- zinc-blende ZnSe (F-43m): MACE-MPA-0 (machine-learned potential) highest zone-center phonon frequency of the computed cell 196.8 cm⁻¹
- ZrTiO4 (Pmn21): rigid-ion Morse (force field) volume per atom 19.3 Å^3/atom
- cubic ordered Ta0.5Nb0.5Co2 (#216), neutral Nb on the Ta site, periodic cell with 24 atoms: DFT (PBE) (remark: doubtful) net spin magnetisation per cell 3.637 μ_B
- Bi2SbAsSe3Te3, 2D form: DFT (PBE) (remark: doubtful) ionisation energy 5.26 eV
- trigonal BP (#156), C incorporated on the P sublattice (site 1 of 2), substituted fraction x = 1/18: DFT-LDA calculated largest E_g near the Fermi energy 0.478 eV, calculated energy gap between occupied and unoccupied states 0.000 eV; vs observed: undoped BP (F-43m): band gap = 2.0 eV (300 K)
- orthorhombic MgGeCSe (#25): PBE+D3 volume per atom 18.3 Å^3/atom
- α-cristobalite-like CO2(0 0 1) (#92), 12.7 Å thick: DFT (r2SCAN) ionisation energy 9.45 eV
- BiSbS3, sheet: DFT (PBE) electron affinity χ 5.28 eV
- orthorhombic RhCo(1 0 0) (#59), 5.2 Å thick: DFT (r2SCAN) (remark: doubtful: it includes the strain energy of another functional's geometry) surface energy γ 2.36 J/m^2
- orthorhombic Si2CGe (#31), P incorporated on the C sublattice, with 12.5% phosphorus: DFT (PBEsol) near-Fermi-level density of states (DOS, window half-width ≈ 0.4 eV) 0.130 states/eV per atom
- tetragonal Sr2ZrTiO6 (#87): LDA+U calculated E_g (direct) 3.104 eV
- orthorhombic Zr4CrN5 (#71): PET-OMat-S (machine-learned potential) bulk modulus K 232 GPa